Calculations on Ni<sub>2</sub>AuAg (#25) with MACE-MPA-0 (machine-learned potential) yield a shear modulus (Hill average) of 44.25 GPa, a Young's modulus (Hill average) of 119.2 GPa, a Poisson's ratio (Hill average) of 0.347, a longitudinal speed of sound in a polycrystal of 3.973 km/s, a transverse speed of sound in a polycrystal of 1.924 km/s and an elastic Debye temperature of 263.0 K. Calculations on TiMoNb3Ru5 (Pm) (+1% uniaxial strain along [100]) with MACE-MPA-0 (machine-learned potential) yield a volume of 15.6 Å³ per atom. Calculations on rutile-type CaBr<sub>2</sub> (uniaxial [110] strain of +2%, laterally clamped) with rSCAN yield a hole mass (harmonic mean over directions) of 1.650 m_e. Calculations on a sheet of Mo2S3Se (on the lattice of Sn2S3Se) with GGA-PBE (remark: doubtful) yield a work function of 5.43 eV. Calculations on GaAlP<sub>2</sub> (#115) (biaxially strained by +1.5% in the (001) plane, cell otherwise fixed) with GGA-PBE yield an energy relative to the unstrained cell of 5.029 meV/atom and a mean in-plane stress, positive in tension of 2.576 GPa. With GGA-PBEsol, we obtain for MgSnO<sub>3</sub> (#148) (38% unlike-species pairs, R-3 ordering) an energy relative to the R-3 order with 25% unlike pairs of 56.05 meV/atom. Calculations on Co2P2S3Se3 (R3) with r²SCAN+rVV10 yield a density of states within about 0.2 eV of the Fermi level of 0.168 states/eV per atom. With HSE, we obtain for beta-HgS (#216) a calculated smallest direct gap of 0.247 eV. Experiment gives HgS (F-43m) an optical gap of 0.54 eV (film, absorption edge from transmission and reflection).